compound, symmetry, system, functional, remark, result, experiment
BaPdNiAl, R3m, -, DFT (PBEsol), -, "resistivity times mean free path, ρλ (in the basal plane) 10.93 10⁻¹⁶ Ω m²; resistivity times mean free path, ρλ (along c) 31.20 10⁻¹⁶ Ω m²; Poisson's ratio (Hill average) 0.320; longitudinal speed of sound in a polycrystal 3.779 km/s; transverse speed of sound in a polycrystal 1.945 km/s; elastic Debye temperature 231.8 K", -
Cu1 La1 O1, "P4/nmm, tetragonal", using the LaAuO cell parameters, HISS, -, lowest optical phonon at the zone centre (negative if imaginary) -36.27 cm⁻¹, -
B1 Cl2 K1 Se3 Zn2, "R32, rhombohedral", -, DFT (PBEsol), -, lowest optical phonon at the zone centre (negative if imaginary) -42.41 cm⁻¹; mean electronic relative permittivity 4.564; long-wavelength refractive index (mean over directions) 2.136; birefringence (extraordinary less ordinary index) -0.389, -
ordered Si₀.₅Ge₀.₅, "P6₃mc, hexagonal", -, hybrid DFT (HSE06), without LO-TO splitting, highest zone-center phonon 422 cm⁻¹, "Si0.5Ge0.5 (diamond-type random alloy, Fd-3m): highest zone-centre phonon 490 cm⁻¹ (film, 300 K, Raman scattering)"
Ba1 O6 Se2 Sr1, "R3̄, rhombohedral", -, hybrid DFT (HSE06), -, calculated smallest direct gap 5.980 eV; hole mass (harmonic mean over directions) 2.140 m_e; shear modulus (Hill average) 19.16 GPa; Young's modulus (Hill average) 50.50 GPa; elastic constant C11 96.21 GPa; elastic constant C12 42.32 GPa, -
Cd6 S1 Se7 Zn2, "P3m1, trigonal", -, rev-vdW-DF2, -, hole mass (harmonic mean over directions) 0.171 m_e, -
monoclinic HfO2, P21/c, -, DFT (r2SCAN), -, formation energy -3.80 eV per atom, "formation enthalpy -1145 kJ/mol (298 K, Barin thermochemical tables)"
Sc2GeTe, R3m, -, PET-OMat-S (machine-learned potential), -, lowest optical phonon at the zone centre (negative if imaginary) 105.0 cm⁻¹, -